triclinic Nb2 O10 Ta1 V1 (space group P1), -4.5% biaxial strain in the (010) plane
functional: DFT (PBE)
volume: 13 A^3/atom

chalcopyrite CuGaSe2, +0.5% uniaxial strain along [110]
functional: DFT (PBEsol)
volume: 22 A^3/atom
expt.: unstrained CuGaSe2 (I-42d): volume = 21.76 Å³/atom (293 K, diffraction)